DFT results

Ca$_5$SnTe$_6$ in P$\bar{3}$m1, no. 164 by HSE06+D3 → formation energy -1.6 eV atom⁻¹
silicon diselenide (SiSe$_2$) in C2/c, no. 15 by HSE06+D3 → computed direct gap E$_g$^dir 2.18 eV, bandgap calculated with spin–orbit coupling (SOC) 2.19 eV, mass per unit volume 4.03 g/cm³, ΔE vs. competing phases 31 meV atom⁻¹; vs observed: SiSe2 (Ibam): density = 3.65 g/cm³; SiSe2 (phase not stated): band gap = 2.4 eV
Co3O4 in Fd-3m by r²SCAN+U → B$_0$ 220 GPa; vs observed: bulk modulus = 190.5 GPa (polycrystal, 295 K, resonant ultrasound spectroscopy)
BeCl2 in R3m by r²SCAN+rVV10 → mass per unit volume 2.29 g/cm³, ΔE vs. competing phases 248 meV atom⁻¹, cohesive energy (E$_{coh}$) 3.63 eV atom⁻¹; vs observed: BeCl2 (phase not stated): density = 1.9 g/cm³ (specific gravity), cohesive energy = 1058.1 kJ/mol (298.15 K, enthalpy of atomisation at 298 K)